SrSn₂Se₃ (Pmc2₁, orthorhombic) by HSE -> volume 28.7 Å³/atom
BaSnRhGe₂ (Fmm2, orthorhombic) by GGA-PBEsol -> volume 22.4 Å³/atom
V₆Zn₂N (P4/mmm, tetragonal) by GGA-PBEsol -> volume 12.1 Å³/atom
Co₃Pt₄Ni₂ (C2/m, monoclinic) by GGA-PBEsol -> volume 12.7 Å³/atom
Li₂AgPSe₄ (I-42m, tetragonal) by PET-OMAD-S (machine-learned potential) -> volume 22.6 Å³/atom
Ba2ZnCdO2S2 (Cm) by SevenNet-0+D3(BJ) (machine-learned potential) -> volume 22.8 Å³/atom
CuHg2GaTeS3 (Cm) by r²SCAN -> volume 24.2 Å³/atom
Ti₂Co₂Al (P4/mbm, tetragonal) by r²SCAN -> volume 13.5 Å³/atom
CaMgAg5 (I-4m2) by PET-OMAD-S (machine-learned potential) -> volume 19.1 Å³/atom
CdHgZn₂Te₂Se₂ (Pm, monoclinic) by DFT-LDA -> volume 26.9 Å³/atom
CoPt₂ (I4/mmm, tetragonal) by PET-OMat-S (machine-learned potential) -> volume 14.2 Å³/atom
CBiO₃ (R-3m, rhombohedral) by rVV10 -> volume 13.9 Å³/atom
Fe3Pt5Ni2 (P2/m) by BEEF-vdW -> volume 14.0 Å³/atom
Sr4PdAu3 (Pmm2) by r²SCAN -> volume 29.0 Å³/atom
Sc4FeRuPd2 (P4/mmm) by r²SCAN -> volume 16.7 Å³/atom
AgTeI (C2/m, monoclinic) by GGA-PBEsol -> volume 30.7 Å³/atom
SrZn₂Sb₂O₈ (P-3, trigonal) by MACE-MPA-0 (machine-learned potential) -> volume 17.9 Å³/atom
Zr₂Ta₃Si₄ (P2₁/c, monoclinic) by GGA-PBEsol -> volume 16.3 Å³/atom
BaSnS₃ (Pnma, orthorhombic) by r²SCAN -> volume 24.9 Å³/atom
NiAu₂Sn₄ (C2/m, monoclinic) by PET-OMat-S (machine-learned potential) -> volume 22.5 Å³/atom
NbV2Ir5 (Amm2) by PET-OMat-S (machine-learned potential) -> volume 14.6 Å³/atom
W₅Ta₃Mo (Imm2, orthorhombic) by r²SCAN -> volume 16.5 Å³/atom
Ca2Ni3O8 (C2/m) by GGA-PBEsol -> volume 11.0 Å³/atom
Co11Si5 (Pm-3m) by GGA-PBEsol -> volume 10.4 Å³/atom
Ti2Co3NiGe4 (C222) by PET-OMat-S (machine-learned potential) -> volume 14.1 Å³/atom
TaMoN (Cm) by r²SCAN -> volume 12.7 Å³/atom [measured: TaMoN (P4/nmm): volume 12.34 Å³/atom (diffraction)]
Co₄NiPd₃ (P-6m2, hexagonal) by GGA-PBEsol -> volume 12.2 Å³/atom
Sb16TeSe5 (P2/m) by rev-vdW-DF2 -> volume 29.7 Å³/atom
Ti₃Se₄STe (Cm, monoclinic) by rev-vdW-DF2 -> volume 22.1 Å³/atom
Pt₈Sn (I4/mmm, tetragonal) by optPBE-vdW -> volume 16.3 Å³/atom
NbWMo2 (F-43m) by GGA-PBEsol -> volume 15.9 Å³/atom
Tl₂LiMnH₆ (P-3m1, trigonal) by rev-vdW-DF2 -> volume 12.5 Å³/atom